When CaBiO3 (space group P21/c) is calculated with PBEsol, the volume is 14.3 Å³ per atom. When Y₃ScAg₂ (space group #123) is calculated with PET-OMat-S (machine-learned potential), the volume is 25.6 Å³ per atom. We ran r2SCAN+D3(BJ)-ATM on ordered GaSe₀.₂₅S₀.₇₅ (space group #12) and found that its volume is 22.6 Å³ per atom. When RbKCdSn (space group #38) is calculated with PBEsol, the volume is 38.4 Å³ per atom. We ran r2SCAN on Ti2MnIn (space group P4/mmm) and found that its volume is 15.9 Å³ per atom. When BaAl2Se4 (space group Cccm) is calculated with PET-MAD-S 1.6 (machine-learned potential), the volume is 29.2 Å³ per atom. When La₄Au₃Li (space group #25) is calculated with PET-OMat-S (machine-learned potential), the volume is 28.2 Å³ per atom. When LaIrAl₂ (space group #160) is calculated with PBEsol, the volume is 21.4 Å³ per atom. We ran LDA on UCuSb2 (space group P4/nmm) and found that its volume is 20.9 Å³ per atom. As measured, La3V2N6 (I4/mmm) has a volume of 14.01 Å³/atom (diffraction). When La3V2N6 (space group I4/mmm) is calculated with PET-MAD-S 1.6 (machine-learned potential), the volume is 13.7 Å³ per atom. When TiVAl₂ (space group #139) is calculated with PBEsol, the volume is 14.8 Å³ per atom. We ran HSE06 on Ba2CaLaTe4 (space group P2/m) and found that its volume is 37.7 Å³ per atom. When Ir6SnGe2B6 (space group Fmmm) is calculated with PET-OMAD-S (machine-learned potential), the volume is 11.9 Å³ per atom. We ran SG4 on CaZn2AlSn (space group F222) and found that its volume is 20.4 Å³ per atom. When LaCoAl (space group #57) is calculated with PBEsol, the volume is 19.1 Å³ per atom. We ran PBEsol+D3 on ZnAlNO (space group Pca21) and found that its volume is 10.9 Å³ per atom. When PrLiIn₅ (space group #123) is calculated with r2SCAN, the volume is 24.8 Å³ per atom. We ran PBEsol on Zr2Ge (space group P-62m) and found that its volume is 19.7 Å³ per atom. We ran r2SCAN on SrBiO2Cl (space group P21/m) and found that its volume is 22.0 Å³ per atom. In experiments on AgPbAsS3 (P21/c), the volume is 22.90 Å³/atom (diffraction). When AgPbAsS3 (space group P21/c) is calculated with PBEsol, the volume is 22.3 Å³ per atom. When ZnCdHg₂S₃Se (space group #6) is calculated with r2SCAN, the volume is 24.9 Å³ per atom. We ran PBEsol on HfTi3Au4 (space group Fmm2) and found that its volume is 17.0 Å³ per atom. When ordered Mg₀.₅Hg₀.₅S (space group #31) is calculated with WC, the volume is 23.7 Å³ per atom. When CaFePN (space group #129) is calculated with PBEsol, the volume is 13.1 Å³ per atom.